pyrite-type stannic oxide (space group Pa-3), +1% uniaxial strain parallel to [111] / PET-MAD-S 1.6 (machine-learned potential) / volume 11.1 Å³/atom; vs lab value: unstrained SnO2 (P42/mnm): volume 11.97 Å³/atom (diffraction)
hexagonal ZrTi (space group P-6m2), superlattice period 3 + 3 / r²SCAN / volume 20.4 Å³/atom
rhombohedral Pd5Ge (space group R32) / PET-OMat-S (machine-learned potential) / volume 15.2 Å³/atom
orthorhombic Si2CGe (space group Fmm2), -1.6% uniaxial strain parallel to [001] / MACE-MPA-0 (machine-learned potential) / volume 16.1 Å³/atom
monoclinic MnVCo6Ga4 (space group C2/m) / GGA-PBEsol / volume 11.4 Å³/atom
monoclinic Rb2CuAgZn2Se4 (space group C2/m) / LDA / volume 24.8 Å³/atom
hexagonal molybdenum monoarsenide (space group P6_3/mmc) / r²SCAN / volume 16.2 Å³/atom
orthorhombic InAl3P3As (space group Pmm2) / GFN1-xTB (tight binding) / volume 22.6 Å³/atom
rhombohedral Ga3AlAs3Sb (space group R3m) / r²SCAN / volume 24.3 Å³/atom
trigonal Sn2TiO4 (space group P-3m1) / CAM-B3LYP / volume 17.2 Å³/atom
tetragonal CdFe2SiP (space group I4mm) / r²SCAN / volume 13.5 Å³/atom
Ba6HfO8 (space group Fm-3m), at 4 GPa / r²SCAN / volume 19.9 Å³/atom
MgZn2S3 (space group P3m1), +1% biaxial strain in the (0001) plane / GGA-PBEsol / volume 20.5 Å³/atom
MgCuAl (space group Imma) / r2SCAN+SOC / volume 15.6 Å³/atom
orthorhombic Zr2Ta2SiGe (space group Imma), biaxial ε_∥ = +1%, (001) plane / GGA-PBEsol / volume 18.3 Å³/atom
Mg2PtZn (space group P63/mmc) / r2SCAN-L / volume 17.7 Å³/atom